Calculations on the (010) surface of Ti2N2O in Cmc21 (12.0 Å film) with MACE-MPA-0 (machine-learned potential) yield a surface energy γ of 1.21 J/m².
With PBEsol, we obtain for the (010) facet of orthorhombic ordered Hf$_{0.5}$Ti$_{0.5}$O$_{2}$ in P2$_{1}$2$_{1}$2 (10.2-Å-thick slab) a theoretical energy gap of 2.92 eV. In the lab, Hf0.5Ti0.5O2 (orthorhombic, Pbcn) shows an optical gap of 3.42 eV (film, as deposited, indirect allowed transition, XPS Hf:Ti 0.48:0.52, optical absorption).
With PBEsol, we obtain for the (11$\bar{2}$0) facet of rhombohedral LaAlO$_{3}$ in R$\bar{3}$c (5.4-Å-thick slab) an ionization potential of 5.87 eV.
With PBE, we obtain for Ga$_\text{Li}$ in tetragonal Li$_{2}$Sn$_{5}$ in P4/mbm (substituted fraction x = 1/8) (remark: doubtful: it includes the strain energy of another functional's geometry) a substitutional energy of 1.05 eV.
Calculations on monoclinic LiBiCl$_{4}$ in C2/m with RPBE+D3 yield a CBM effective mass of 0.81 m_e.
Calculations on a 2D sheet of trigonal PtS$_{2}$ in P$\bar{3}$m1 (number of layers: 1) with PBE+D3(BJ) yield a CBM depth below vacuum of 4.58 eV.
With r2SCAN, we obtain for rutile-type CaBr2 in P42/mnm a ΔH$_{f}$ of -2.42 eV per atom. When CaBr2 (Pnnm) is measured, the formation enthalpy is -675 kJ/mol (298 K).
With r2SCAN, we obtain for the (010) facet of orthorhombic HfWO$_{4}$ in Cmmm (3.5-Å-thick slab) (remark: doubtful: it includes the strain energy of another functional's geometry) a surface energy γ of 1.24 J/m².
With TPSS, we obtain for monoclinic ordered Hf$_{0.5}$Ti$_{0.5}$Si$_{2}$ in Pm a DOS near E$_{F}$ (about ±0.4 eV) of 0.285 states/eV per atom.
Calculations on MnP-type CrP with MACE-MPA-0 (machine-learned potential) yield a ΔH$_{f}$ of -0.56 eV per atom. In the lab, it shows a formation enthalpy of -106.7 kJ/mol (298 K, relative to red phosphorus).
Calculations on a neutral C-on-N antisite (site 1 of 2) in Ti4CN3 in Cmmm (32-atom cell, from the pure elements) with RPBE (remark: doubtful: it includes the strain energy of another functional's geometry) yield a formation energy of 1.65 eV.
Calculations on Si$_\text{P}$ in monoclinic Ga$_{2}$Al$_{2}$N$_{2}$AsP in P2 (substituted fraction x = 1/4) with PBE yield a substitutional energy of 1.90 eV.
With PBE, we obtain for the (110) surface of WP2 in C2/m (11.6 Å film) a theoretical energy gap of 0.00 eV. Experiment gives bulk WP2 (Cmc21) a band gap of 0 eV (a metal, no gap).
With HSE06@PBE, we obtain for a sheet of HfPtS4 in P2/m (1 layer) (remark: doubtful: the cell's symmetry or starting geometry may have kept it from a lower structure) a theoretical energy gap of 1.63 eV.
Calculations on hexagonal HfFePb in P$\bar{6}$2m with SevenNet-0 (machine-learned potential) yield a ΔH$_{f}$ of 0.14 eV per atom.
Calculations on neutral v$_\text{Cr}$ in a sheet of CrOCl (24-atom cell, chemical potentials of the pure elements) with vdW-DF-C09 (remark: doubtful: it includes the strain energy of another functional's geometry) yield a formation energy of 2.90 eV.